## LuNi [Pnma]
DFT (r2SCAN) results
atomic volume: 18 Å^3/atom

## BaClI [Pnma]
r²SCAN+rVV10 results
atomic volume: 34 Å^3/atom

## Hg3O2Cl2 [P21/c]
r²SCAN+rVV10 results
atomic volume: 19 Å^3/atom
experimental value: volume = 19.60 Å³/atom (diffraction)

## AgAlAs₂Cs₂ [Ibam]
r²SCAN+rVV10 results
atomic volume: 29 Å^3/atom

## Cl₆CsHfK [P6₃mc]
DFT (r2SCAN) results
atomic volume: 30 Å^3/atom

## Cu₂I₄TeZr [I4/m]
r²SCAN+rVV10 results
atomic volume: 31 Å^3/atom

## Ga2CrS4 [C2/m]
r²SCAN+rVV10 results
atomic volume: 20 Å^3/atom

## HoLaO₂Te [I4mm]
DFT (r2SCAN) results
atomic volume: 21 Å^3/atom

## Tl2SrCl4 [I4/mmm]
DFT (r2SCAN) results
atomic volume: 29 Å^3/atom

## C₃Mo₂Tb₂ [C2/m]
DFT (r2SCAN) results
atomic volume: 15 Å^3/atom

## As₂Cs₂O₆Ti [R3̄m]
hybrid DFT (HSE06) results
atomic volume: 18 Å^3/atom

## BNaO₂ [R3̄c]
DFT-PBEsol results
atomic volume: 11 Å^3/atom
experimental value: volume = 11.08 Å³/atom (diffraction)

## AcAuBi₂ [P4/nmm]
r²SCAN+rVV10 results
atomic volume: 30 Å^3/atom

## BrI₃Tl₂ [Cmcm]
r²SCAN+rVV10 results
atomic volume: 41 Å^3/atom

## F₃Mg₃N [Pm3̄m]
r²SCAN+rVV10 results
atomic volume: 11 Å^3/atom
experimental value: volume = 10.71 Å³/atom (diffraction)

## LaCuZnSb2 [P3m1]
DFT (r2SCAN) results
atomic volume: 26 Å^3/atom

## HfP [P6₃/mmc]
DFT (r2SCAN) results
atomic volume: 18 Å^3/atom

## RhSiTh [P6₃/mmc]
DFT (r2SCAN) results
atomic volume: 21 Å^3/atom

## BeNa₂O₄Ti [I4̄]
DFT (r2SCAN) results
atomic volume: 12 Å^3/atom

## FeHfSi [Pnma]
DFT-PBEsol results
atomic volume: 14 Å^3/atom

## HHf₄Ta₃ [I4̄m2]
DFT (r2SCAN) results
atomic volume: 18 Å^3/atom

## B₂F₈LiNa [I4̄m2]
DFT (r2SCAN) results
atomic volume: 11 Å^3/atom

## BrFGe [P2₁2₁2₁]
r²SCAN+rVV10 results
atomic volume: 23 Å^3/atom

## BrClHg [Cmc2₁]
r²SCAN+rVV10 results
atomic volume: 30 Å^3/atom

## Al₃BaCu₆Sr₂ [P3̄m1]
DFT-PBEsol results
atomic volume: 21 Å^3/atom

## A15 GeNb₃
DFT (r2SCAN) results
atomic volume: 17 Å^3/atom
experimental value: volume = 17.25 Å³/atom (diffraction)

## BaCl₂Na₂Te [P3̄m1]
vdW-DF-cx results
atomic volume: 32 Å^3/atom

## As₃Cr₃Rb [P2₁/m], non-spin-polarized
DFT (r2SCAN) results
atomic volume: 22 Å^3/atom

## LiLaWH9 [P-6m2]
DFT-PBEsol results
atomic volume: 8 Å^3/atom

## YGe2 [Cmmm]
DFT (r2SCAN) results
atomic volume: 21 Å^3/atom

## CuDyOTe [P4/nmm]
DFT (r2SCAN) results
atomic volume: 18 Å^3/atom

## GeSiSbP3 [Pnma]
r²SCANh results
atomic volume: 24 Å^3/atom